First-principles data

Compound  Space group  Case  Functional  Remark  Highest Γ-point phonon frequency [cm-1]  experiment
trigonal SnTiSSe3  No. 156  -  rVV10  without LO-TO splitting  313  -
cubic CoIr7  No. 225  -  hybrid DFT (HSE06)  without LO-TO splitting  224  -
orthorhombic TiNiGe  No. 62  under biaxial strain of +1.5% in the (001) plane, other dimensions fixed  PET-OMat-S+D3(BJ) (machine-learned potential)  without LO-TO splitting  307  -
tetragonal Cr4Ru  No. 87  +1% isotropic strain within the (001) plane  DFT-PBEsol  without LO-TO splitting  296  -
rhombohedral elemental ruthenium (Ru)  No. 166  -  PET-OMat-S (machine-learned potential)  without LO-TO splitting  247  -
trigonal Ti3S2Se4  No. 164  -  r²SCAN+D3(BJ)  without LO-TO splitting  375  -
rhombohedral HgSc4As4Se  No. 160  -  DFT-PBEsol  without LO-TO splitting  295  -
orthorhombic germanium ditelluride (GeTe2)  No. 43  +1.5% isotropic strain within the (001) plane  DFT (r2SCAN)  without LO-TO splitting  256  -
cubic IrRhAgGa  No. 216  same cell size and shape as IrRhZnGa  DFT (r2SCAN)  without LO-TO splitting  257  -
antifluorite magnesium methanide  -  -  hybrid DFT (HSE06)  without LO-TO splitting  418  -
Ba6InGaO10  I-42m  -  DFT-PBEsol  without LO-TO splitting  618  -
rutile germanium(IV) oxide  -  -  DFT (r2SCAN)  without LO-TO splitting  855  highest zone-centre phonon = 873 cm⁻¹ (rutile-type, 300 K, micro-Raman spectroscopy)
BiAsSeTe2  R-3m  on the lattice of BiSbSeTe2  r²SCAN+rVV10  without LO-TO splitting  186  -
delafossite silver indium oxide  No. 166  uniaxial [1-100] strain of +2.4%  PET-OMat-S (machine-learned potential)  without LO-TO splitting  558  unstrained AgInO2 (3-layer polytype, R-3m): highest zone-centre phonon = 614 cm⁻¹ (powder, Raman)
NiAs-type IrSn  No. 194  -  DFT-PBEsol  without LO-TO splitting  176  -
tetragonal dilithium peroxide (LiO)  No. 136  -  DFT (r2SCAN)  without LO-TO splitting  876  LiO (P63/mmc): highest zone-centre phonon = 788 cm⁻¹ (powder, Raman)
tetragonal Cd2GeSiBi4  No. 82  at a pressure of 3 GPa  PET-OMat-S (machine-learned potential)  without LO-TO splitting  297  -
orthorhombic LiLu2O3H  No. 71  -  DFT-PBEsol  without LO-TO splitting  1726  -
tetragonal MnRuAl  No. 129  -  DFT-PBEsol  without LO-TO splitting  378  -
MgCdZn2Te4  R3m  -  MACE-MPA-0 (machine-learned potential)  without LO-TO splitting  252  -
rhombohedral Ca4As2BrI  No. 166  -  DFT (LDA)  without LO-TO splitting  244  -
Tl2YbCl4  I4/mmm  -  DFT (r2SCAN)  without LO-TO splitting  264  -
orthorhombic carbon bisulfide (CS2)  No. 64  -  HSE06+D3  without LO-TO splitting  1594  highest zone-centre phonon = 1530 cm⁻¹ (ATR infrared)